{"compound": "α-trisilicon tetranitride", "space_group": "P31c, #159", "system": "-0.75% biaxial strain in the (0001) plane", "method": "HSE06@PBE", "calculated band gap [eV]": 6.24, "experimental value": "unstrained Si3N4 (P31c): optical gap 5.6 eV (powder, diffuse reflectance edge)"}
{"compound": "NaLiFe2F6", "space_group": "Amm2, #38", "system": "no spin", "method": "PBEsol0", "calculated band gap [eV]": 5.34}